{"compound": "C40 chromium disilicide", "system": "+1.2% uniaxial deformation along [0001]", "method": "r²SCAN", "remark": "without LO-TO splitting", "top zone-centre optical mode [cm⁻¹]": 484, "expt.": "unstrained CrSi2 (P6422): highest zone-centre phonon = 456 cm⁻¹ (single crystal, 295 K, circularly polarised Raman)"}
{"compound": "HfTiW2Mo2", "space_group": "Imm2", "method": "PET-MAD-S 1.6 (machine-learned potential)", "Voigt–Reuss–Hill shear modulus [GPa]": 77.87, "Young's modulus (Voigt–Reuss–Hill average) [GPa]": 203.7, "Poisson's ratio from the Hill-averaged bulk and shear moduli": 0.308, "polycrystalline longitudinal elastic wave velocity v_l [km s⁻¹]": 4.749, "transverse wave speed c_T in a polycrystalline solid [km s⁻¹]": 2.503, "Debye temperature from elastic constants [K]": 320.9}
{"compound": "MoTi3Si2Ge2", "space_group": "Pmm2", "method": "PBE", "remark": "doubtful: it includes the strain energy of another functional's geometry", "formation energy from the elements [eV/atom]": -0.4}
{"compound": "sodium antimonide", "space_group": "P6_3/mmc", "system": "lattice fixed to that of Na3As", "method": "PBEsol", "C33 [GPa]": 77.77, "C44 [GPa]": 10.86, "Poisson's ratio from the Hill-averaged bulk and shear moduli": 0.292, "polycrystalline longitudinal elastic wave velocity v_l [km s⁻¹]": 4.407, "transverse wave speed c_T in a polycrystalline solid [km s⁻¹]": 2.388, "Debye temperature from elastic constants [K]": 272.1}